DFT results

PET-MAD-S 1.6 (machine-learned potential) gives Fr2AgYBr2Cl4 [I4/mmm, tetragonal] an elastic constant C44 of 8.80 GPa, a Poisson's ratio (Hill average) of 0.300, a longitudinal speed of sound in a polycrystal of 2.901 km/s, a transverse speed of sound in a polycrystal of 1.551 km/s and an elastic Debye temperature of 161.0 K. AM05 predicts that ZrTi3Zn2N2 [Pm, monoclinic] (remark: doubtful: it includes the strain energy of another functional's geometry) has an energy of mixing from Ti2ZnN and Zr2ZnN in the R-3m structure of 18.35 meV/atom. r2SCAN gives lithium nitride [Pm-3m, cubic] a density of 1.004 g/cm³, a mean distance to the nearest neighbour of 1.931 Å, a lattice constant a of 3.862 Å and a mean distance from the Li site to its 2 nearest neighbours of 1.931 Å. Experimentally, Li3N (phase not stated) has a density of 1.27 g/cm³ (hexagonal). r2SCAN predicts that molybdenum diarsenide [C2/m, monoclinic] (under 10 GPa) has an elastic Debye temperature of 476.0 K. r2SCAN predicts that Co8N [Fm-3m] (on the lattice of Mn8N) has a net moment of 1.69 μB/atom. revTPSS gives PdNi5 [P-6m2, hexagonal] a net moment of 0.61 μB/atom. PBEsol gives CuAl2AsSe2 [I-4m2, tetragonal] a volume of 21.8 Å³/atom. HSE06 predicts that Sr3Hf2PbO9 [P-3m1, trigonal] has a calculated smallest direct gap of 5.135 eV. HSE06 gives YMn2Ga2C [P4/mmm, tetragonal] (uniaxially strained by -2% along [100]) a calculated band gap of 0.00 eV. TASK gives CsInO2 [R-3m, rhombohedral] (remark: doubtful) a hole mass (harmonic mean over directions) of 1.139 m_e. PBEsol predicts that NbWMo4 [Cmmm, orthorhombic] has a density of states within about 0.2 eV of the Fermi level of 0.511 states/eV per atom, a shear modulus (Hill average) of 120.1 GPa, a Young's modulus (Hill average) of 313.8 GPa, a Drude plasma energy (mean over directions) of 7.391 eV, a resistivity times mean free path, ρλ (mean over directions) of 7.853 10⁻¹⁶ Ω m² and a Poisson's ratio (Hill average) of 0.307. SCAN+rVV10 predicts that TaMoS3Te [P3m1] has an energy of formation of -0.89 eV/atom. HSE12s predicts that Cr3Si-type Nb3Si has a calculated band gap of 0.00 eV. Experimentally, it has a band gap of 0 eV (a metal, no gap). LMBJ gives Ca2MgS3 [P-3m1, trigonal] a mean electron mass of 0.54 m_e. r2SCAN predicts that SrAuCuGe2 [I-4m2, tetragonal] has a lowest optical phonon at the zone centre (negative if imaginary) of 24.62 cm⁻¹. LDA gives AlBN2 [Pmn2_1, orthorhombic] a volume of 7.8 Å³/atom. r2SCAN gives MgLaPd2 [P4/mmm, tetragonal] a mean Fermi velocity of 5.949 10⁵ m/s, a Drude plasma energy (mean over directions) of 5.030 eV, a Drude plasma energy (in the basal plane) of 4.738 eV, a Drude plasma energy (along c) of 5.569 eV, a resistivity times mean free path, ρλ (mean over directions) of 13.88 10⁻¹⁶ Ω m² and a resistivity times mean free path, ρλ (in the basal plane) of 15.98 10⁻¹⁶ Ω m². r²SCAN+D4 predicts that Bi2SeO6 [Ccce, orthorhombic] has a lowest optical phonon at the zone centre (negative if imaginary) of 44.05 cm⁻¹, a mean electronic relative permittivity of 5.094 and a long-wavelength refractive index (mean over directions) of 2.257. PET-OMAD-S (machine-learned potential) gives Sc2RhZn [Fm-3m, cubic] (remark: without LO-TO splitting) a top optical phonon of 249 cm-1. MACE-MPA-0 (machine-learned potential) gives Ba2AsTaO6 [Fm-3m, cubic] a lowest optical phonon at the zone centre (negative if imaginary) of -192.3 cm⁻¹. rev-vdW-DF2 gives Ti3TaN [Pm-3m, cubic] an energy of formation of -0.79 eV/atom. rVV10 predicts that Ge2SSeTe2 [P3m1, trigonal] (cell parameters taken from Hf2SSeTe2) has a density of states within about 0.2 eV of the Fermi level of 0.658 states/eV per atom. MACE-MPA-0 (machine-learned potential) predicts that Pt2AsTe [P-6m2, hexagonal] has an energy of formation of -0.23 eV/atom. PET-OMat-S (machine-learned potential) gives ReGa [P213] an energy of formation of 0.19 eV/atom. HISS+SOC predicts that W2Nb [Cmcm, orthorhombic] (+2.4% (100) biaxial strain) has a density of states within about 0.2 eV of the Fermi level of 0.361 states/eV per atom, an energy relative to the unstrained cell of 27.31 meV/atom and a mean in-plane stress, positive in tension of 11.17 GPa. HSE06 predicts that Sr2MnO3 [Immm] (+1% uniaxial strain along [010], other dimensions held) (remark: doubtful: the k-mesh, or the interpolation on it, may be too coarse) has a net moment of 0.61 μB/atom. evGW0@r²SCAN gives YCd2PO6 [R-3, rhombohedral] a calculated band gap of 3.95 eV. rVV10 predicts that Hf2SnSSe5 [P3m1, trigonal] (remark: without LO-TO splitting) has a top optical phonon of 281 cm-1. GW (G0W0 from r²SCAN) predicts that AuSbF6 [R-3, rhombohedral] has a calculated band gap of 2.94 eV. MACE-MPA-0 (machine-learned potential) predicts that Ta2NbWRu2 [Cmmm] (at 10 GPa) has a volume of 15.7 Å³/atom. PBEsol predicts that Al3P2As [Imm2, orthorhombic] has a longest distance from P to its first shell of neighbours of 2.378 Å. r2SCAN predicts that In2LuAlSe5S [P1, triclinic] has a hole mass (harmonic mean over directions) of 0.760 m_e, a highest zone-centre vibration of the computed cell of 307.1 cm⁻¹ and an energy of mixing from In2LuAlS6 and In2LuAlSe6 in the R3 structure of 0.457 meV/atom.